DFT results

## vanadium(IV) oxide (Fm-3m)
r2SCAN+rVV10 results
magnetic moment per atom: 0.33 μB per atom

## GaSc3Cu2O8 (R-3m)
GGA-PBE results
magnetic moment per atom: 0.14 μB per atom

## InNiLi2 (F-43m), in the Li2PdIn lattice
GGA-PBE results
magnetic moment per atom: 0.00 μB per atom

## Ni3FeB4 (Pm)
GGA-PBEsol results
magnetic moment per atom: 0.07 μB per atom

## W2NiLi2O8 (P-1)
PBE+U results
magnetic moment per atom: 0.00 μB per atom

## AlCu2Co2 (Imm2), -0.5% strain applied along the [100] axis
optB88-vdW results
magnetic moment per atom: 0.48 μB per atom

## Ni2PtCo2Fe5 (P4mm)
rSCAN results
magnetic moment per atom: 2.06 μB per atom

## Ba2MnVSb4 (I-4m2), +3% biaxial strain in the (001) plane, other dimensions held
GGA-PBEsol results
remark: not the ground state
magnetic moment per atom: 0.62 μB per atom

## TiHfCr2N4 (P2/m), applied [100]–[010] shear of +1.2%
WC results
magnetic moment per atom: 0.51 μB per atom

## Sn4VS9Se (P3m1)
PBE+D3(BJ) results
magnetic moment per atom: 0.07 μB per atom

## Fe3Ru3La2Si4 (P2/m)
GGA-PBEsol results
magnetic moment per atom: 0.32 μB per atom

## Co (Fm-3m)
optB86b-vdW results
magnetic moment per atom: 1.60 μB per atom
observed: saturation moment per atom = 1.7 μB (fcc, bulk phase value)

## Co5PtFeMn (Pmmm), -2% strain applied along the [010] axis
GGA-PBEsol results
magnetic moment per atom: 1.74 μB per atom

## Ni6FeMn (P4/mmm), biaxial ε∥ = +1.5%, (100) plane
GGA-PBEsol results
magnetic moment per atom: 1.20 μB per atom

## GaCuRbN2 (P-4m2)
DFT-LDA results
magnetic moment per atom: 0.19 μB per atom

## VK2CsF7 (P4/mbm)
r²SCAN results
magnetic moment per atom: 0.09 μB per atom

## cubic perovskite strontium cobaltate, biaxially strained by -3% in the (001) plane, cell otherwise fixed
GGA-PBEsol results
magnetic moment per atom: 0.50 μB per atom
observed: unstrained SrCoO3 (cubic perovskite, Pm-3m): saturation moment per atom = 0.5 μB

## CoTlNa3O3 (Cc)
PBE+U results
magnetic moment per atom: 0.38 μB per atom

## TaZrMoTe6, sheet
WC results
magnetic moment per atom: 0.02 μB per atom

## AgCo (P-6m2), -2.4% strain applied along the [1-100] axis
GGA-PBEsol results
magnetic moment per atom: 0.87 μB per atom

## CoFeCa2O6 (Fm-3m), in the Sr2FeCoO6 lattice
r²SCAN results
magnetic moment per atom: 0.60 μB per atom

## NiCo3Fe4 (P4/mmm), +1.5% strain applied along the [110] axis
WC results
magnetic moment per atom: 2.12 μB per atom

## CdSn2CuO4 (Imm2)
GGA-PBE results
remark: doubtful
magnetic moment per atom: 0.09 μB per atom

## Al7Mn2Ca3 (R-3m)
GGA-PBE results
magnetic moment per atom: 0.00 μB per atom

## NiCoFe2 (P4/mmm)
revTPSS results
magnetic moment per atom: 1.81 μB per atom

## FeCuCa2O4 (P4/mmm), biaxial ε∥ = +3.6%, (001) plane
r²SCAN results
magnetic moment per atom: 0.48 μB per atom

## Ni3Al (Pm-3m), on the lattice of Pt3Al
r²SCAN results
magnetic moment per atom: 0.27 μB per atom
observed: unstrained Ni3Al (L12, Pm-3m): saturation moment per atom = 0.0575 μB

## CdMn4O8 (C2/m)
GGA-PBE results
magnetic moment per atom: 0.14 μB per atom

## bcc elemental iron (Im-3m), under an applied pressure of 8 GPa
r²SCAN results
magnetic moment per atom: 2.58 μB per atom
observed: Fe (bcc, Im-3m) at ambient pressure: saturation moment per atom = 2.2 μB (0 K)

## Ni2CaAs2O8 (R-3)
PBE+U results
magnetic moment per atom: 0.00 μB per atom

## CrCuTe2 (P-4m2)
GGA-PBEsol results
magnetic moment per atom: 0.75 μB per atom

## VS2 (R3m)
PBE+D3(BJ) results
magnetic moment per atom: 0.25 μB per atom